Calculated properties

formula, space group, system, measured, method, remark, volume [Å³ per atom]
Ba3Al3SiGe2H3, R3, -, -, GGA-PBE, -, 21.6
trigonal Al2CaC2, "P-3m1, no. 164", -, -, PET-OMat-S (machine-learned potential), -, 13.1
zinc-blende SiGe, F-43m, -, -, GGA-PBEsol, -, 21.2
hexagonal MgB2, -, -, volume = 9.68 Å³/atom (diffraction), RPBE, -, 9.9
InScAl2N4, R-3m, -, -, GGA-PBEsol, -, 10.1
rhombohedral CdCSe3, "R-3c, no. 167", -, -, SevenNet-l3i5 (machine-learned potential), doubtful: it relaxed to a cell whose proportions differ from the given one's by over 8%, 24.8
zinc-blende CdTe, -, at 4 gigapascals, CdTe (F-43m) at ambient pressure: volume = 34.01 Å³/atom (diffraction), GGA-PBE, -, 33.3
cubic Ca3PCl3, "Pm-3m, no. 221", +3% (001) biaxial strain, unstrained Ca3PCl3 (Pm-3m): volume = 26.22 Å³/atom (diffraction), DFT-LDA, -, 26.0
trigonal GaSrSiH, "P3m1, no. 156", -, volume = 19.00 Å³/atom (diffraction), GGA-PBEsol, -, 18.0
orthorhombic PdSr2O3, "Immm, no. 71", -, volume = 15.05 Å³/atom (diffraction), MACE-MPA-0 (machine-learned potential), -, 15.6
rhombohedral MoSeTe, "R3m, no. 160", -, -, PBE+D3(BJ), -, 21.9
tetragonal ordered Hf0.5Zr0.5N, "P4/mmm, no. 123", -, -, r²SCAN, -, 11.8
rock-salt SrSe, -, -, volume = 30.23 Å³/atom (diffraction), DFT-LDA, -, 28.9
zinc-blende AlP, -, -, -, PET-OMat-S (machine-learned potential), -, 20.9
body-centered cubic Ta, -, at 4 gigapascals, Ta (Im-3m) at ambient pressure: volume = 18.01 Å³/atom (diffraction), GGA-PBE, -, 18.0
tetragonal InAgTe2, "I-42d, no. 122", -, volume = 33.02 Å³/atom (diffraction), GGA-PBEsol, -, 33.0
cubic BiAgCs2Br6, "Fm-3m, no. 225", at 6 gigapascals, -, MS2, -, 30.9
hexagonal InCdMg6, "P-6m2, no. 187", -, -, SCAN, -, 21.4
2H-InCuO2, -, -, InCuO2 (R-3m): volume = 13.60 Å³/atom (diffraction), GGA-PBE, -, 14.2
β-Sn, "I41/amd, no. 141", at 2 gigapascals, "Sn (I41/amd) at ambient pressure: volume = 27.06 Å³/atom (298 K, diffraction)", GFN1-xTB (tight binding), -, 21.9
B2 NiAl, Pm-3m, at 7.5 GPa, NiAl (Pm-3m) at ambient pressure: volume = 11.96 Å³/atom (diffraction), EAM (force field), -, 10.9
rhombohedral ordered Sc0.5Ga0.5N, "R-3m, no. 166", -, -, GGA-PBEsol, -, 10.3
Cs2PdC2, P-3m1, -, volume = 29.02 Å³/atom (diffraction), PET-OMAD-S (machine-learned potential), -, 28.2
B1 KH, -, -, volume = 23.15 Å³/atom (diffraction), GGA-PBE, -, 22.7
antifluorite Rb2Te, "Fm-3m, no. 225", -, -, r²SCAN, -, 52.2
WC-type ZrTe, -, -, volume = 23.68 Å³/atom (diffraction), r²SCAN+SOC, -, 24.3
rock-salt PbTe, -, -, volume = 33.60 Å³/atom (diffraction), WC, -, 33.8
trigonal AlCaSiH, "P3m1, no. 156", -, -, DFT-LDA, -, 16.2
trigonal PtRu2, "P-3m1, no. 164", -, -, PW91, -, 14.5
cubic BAs, F-43m, -1.5% biaxial strain in the (001) plane, unstrained BAs (F-43m): volume = 13.63 Å³/atom (diffraction), DFT-LDA, -, 12.9
monoclinic FeAsS, "P21/c, no. 14", -, volume = 14.62 Å³/atom (diffraction), DFT-LDA, -, 13.6
rhombohedral MgPbSe2, "R-3m, no. 166", -, -, PET-OMat-S (machine-learned potential), -, 25.4